DFT results

Within r²SCAN+D3(BJ)-ATM, GaSnAs2 [R-3m, No. 166] (external pressure of 7.5 GPa) is found to have a computed Eg of 0.00 eV.
BaSrHf2O6 [P4/mmm] (+0.8% uniaxial strain along [100]) was studied in DFT-PBEsol, where its computed Eg equals 3.55 eV.
Within PBE0@PBE, beta-Si3N4 (+3% strain along [11-20], no Poisson relaxation) is found to have a computed Eg of 6.44 eV. Experimentally, unstrained Si3N4 (amorphous) has a band gap of 5.0 eV (approximate value).
BaSrTi2O6 [Amm2, No. 38] was studied in DFT-r2SCAN, where its computed Eg equals 2.29 eV. As measured, BaSrTi2O6 (alloy, Pm-3m) has a band gap of 3.46 eV (film, optical absorption edge).
Within DFT (LDA), TiTaN2 [P-6m2, No. 187] (external pressure of 2 GPa) is found to have a computed Eg of 0.00 eV.
Within WC, CsCl-type MgLa is found to have a computed Eg of 0.00 eV. Experimentally, it has a band gap of 0 eV (a metal, no gap).
Within DFT-PBE, PbCNi3 [Pm-3m] is found to have a computed Eg of 0.00 eV.
H2CdGeO4 [Pm] was studied in HSE06@PBE, where its computed Eg equals 3.00 eV.
Within GW (G0W0@PBE), ordered Si0.5Ge0.5 [Pmma, No. 51] is found to have a computed Eg of 0.79 eV. When Si0.5Ge0.5 (alloy, amorphous) is measured, the optical gap is 1.43 eV (film, hydrogenated a-Si,Ge:H, about 50 at.% Ge, magnetron sputtered, Tauc plot).
Within PBE+D4, In2GaAlN4 [P21, No. 4] (applied [100]–[010] shear of +4.5%) is found to have a computed Eg of 0.81 eV.
Ni3Zn2Al [P4/mmm, No. 123] (+2.4% strain applied along the [110] axis) was studied in DFT-PBE, where its computed Eg equals 0.00 eV.
Within HSE06@PBE, Na2HCl [R-3m, No. 166] is found to have a computed Eg of 5.08 eV.
Within AM05, Zn5Se4Te [I-4m2] (+4.5% shear strain between [110] and [001]) is found to have a computed Eg of 1.10 eV.
Within WC, Ca3SiSe [P3m1] is found to have a computed Eg of 0.78 eV.
InF3 [R-3c] (at 4 GPa) was studied in PBE0@PBE, where its computed Eg equals 7.26 eV. In the lab, InF3 (R-3c) at ambient pressure shows a band gap of 8.2 eV.
Within WC, ordered CdSe0.5Te0.5 [P-4m2, No. 115] (biaxially strained by +3% in the (001) plane) is found to have a computed Eg of 0.29 eV.
Within HSE03, Al3NAs2 [P3m1, No. 156] is found to have a computed Eg of 0.00 eV.
MgCd3Zn3O7 [Cm] (+1.6% uniaxial strain along [001]) was studied in revPBE+D3, where its computed Eg equals 0.50 eV.
ScGa3Al4N8 [Cm, No. 8] was studied in DFT-PBEsol, where its computed Eg equals 3.06 eV.
Within DFT-PBEsol, LuInSi2O7 [C2] is found to have a computed Eg of 3.50 eV.
Within DFT (LDA), NbReMo2S8 [P-6m2, No. 187] is found to have a computed Eg of 0.00 eV.
TaW3C2 [P63/mmc, No. 194] was studied in BLYP, where its computed Eg equals 0.00 eV.
NiCuSe2S2 [P2/m, No. 10] (+1.5% strain applied along the [001] axis) was studied in DFT-PBEsol, where its computed Eg equals 0.00 eV.
Within GW (G0W0@PBE), wurtzite BSb is found to have a computed Eg of 1.24 eV.
Within DFT-HSE06, Mg3Cu2O5 [Immm, No. 71] is found to have a computed Eg of 0.00 eV.
Within AM05, MgZnHgTe3 [Imm2] (+2% biaxial strain in the (001) plane) is found to have a computed Eg of 0.67 eV.
anatase HfO2 [I41/amd, No. 141] was studied in DFT-HSE06, where its computed Eg equals 6.12 eV. Experiment gives HfO2 (phase not stated) a band gap of 5.5 eV.
WMo3S6Se2 [P3m1, No. 156] (+3% biaxial strain parallel to (0001), zero out-of-plane strain) was studied in PBE+D3(BJ) (remark: doubtful: the gap is so narrow that the bands may be crossed or inverted), where its computed Eg equals 0.02 eV.
Si was studied in PBE0, where its computed Eg equals 2.03 eV. As measured, it has a band gap of 1.12 eV (diamond cubic, 300 K, absorptance spectroscopy with Tauc analysis).
ScTaFe3Pt3 [P-4m2] was studied in DFT-PBE, where its computed Eg equals 0.00 eV.
Hf2V3N5 [R-3m, No. 166] was studied in DFT (LDA), where its computed Eg equals 0.00 eV.
CoCu3Al3 [Imm2, No. 44] (biaxially strained by +1.5% in the (100) plane) was studied in DFT-PBEsol, where its computed Eg equals 0.00 eV.